Simulation summary

PET-MAD-S 1.6 (machine-learned potential) gives 2H-CuAlO2 an atomic volume of 9.9 Å³ per atom. Experiment gives it a volume of 9.99 Å³/atom (diffraction). GW (G₀W₀@PBE) gives zinc-blende AlAs in F-43m a theoretical E_g^dir of 2.723 eV. In the lab, it shows a smallest direct gap of 3.1 eV. DFT (PBEsol) predicts that a 2D form of PbSe has an IP of 4.40 eV. GW (G₀W₀@PBE) predicts that SnSi5 in P2_1/m (under biaxial strain of +2% in the (001) plane) has a theoretical E_g^dir of 0.790 eV. r2SCAN meta-GGA predicts that K2Nb4Cr2O13 in C2/m has a maximum spin magnetic moment on a single atom of 3.620 μ_B. EAM (force field) gives Fe2CoPd in Pmmm a shear modulus (VRH average) of 43.42 GPa, a Young's modulus (Voigt–Reuss–Hill average) of 119.1 GPa, a ν_H of 0.372, a longitudinal sound velocity v_l (polycrystalline) of 4.799 km/s, an isotropic aggregate V_S of 2.169 km/s and a Debye temperature (elastic) of 314.1 K. DFT (PBE) gives In4PAs2Sb in Pmm2 an atomic volume of 30.4 Å³ per atom. DFT (PBE) predicts that EuSe in Fm-3m has a magnetization M of 3.50 μB/atom. Measurements on it find a saturation moment per atom of 3.35 μB (powder, saturation magnetization extrapolated to 0 K). WC predicts that ScYAlN3 in P3m1 (remark: doubtful: the gap is so narrow that the bands may be inverted) has a hole effective mass m_h* harmonically averaged over directions of 0.423 m_e. PBE+U gives Cs2VMo3O12 in C2 an atomic volume of 15.7 Å³ per atom. GFN1-xTB (tight binding) gives Ga4As3N in P-43m an atomic volume of 20.9 Å³ per atom. DFT (PBE) gives NdFeSi in P4/nmm ((001) in-plane biaxial strain of -4.5%, no out-of-plane cell relaxation) (remark: doubtful) a density of states within about 0.2 eV of the Fermi energy of 1.900 states/eV per atom, a spin polarization near E_F of 58.70 %, a maximum spin magnetic moment on a single atom of 3.004 μ_B, an elastic strain energy of 59.14 meV per atom and a ⟨σ_∥⟩ (tension positive) of -11.06 GPa. HSE06 hybrid DFT predicts that ordered InP0.5As0.5 in I-42d (+1.5% uniaxial deformation along [001], cell otherwise fixed) has a theoretical E_g^dir of 0.547 eV. DFT (PBEsol) gives InGaO3 in Cm (uniaxial [010] strain of +0.75%) a maximum first-shell O–neighbour separation r_max of 2.196 Å and an average Poisson strain of -0.218 %. RPBE predicts that anti-CdCl2-type Cs2O in R-3m (at 2 GPa) has a theoretical bandgap energy of 1.74 eV. As measured, Cs2O (R-3m) at ambient pressure has a band gap of 2.0 eV. DFT (PBE) gives wurtzite BAs in P63mc (+1% biaxial strain in the (0001) plane) a minimum optical phonon frequency ω_min at the Γ point (imaginary modes negative) of 132.2 cm-1, an ε_∞ (isotropic average) of 9.747 and a static refractive index n(0) averaged over directions of 3.122. In experiments on unstrained BAs (F-43m), the refractive index is 3.04 (at 908 nm, Fabry-Perot interference).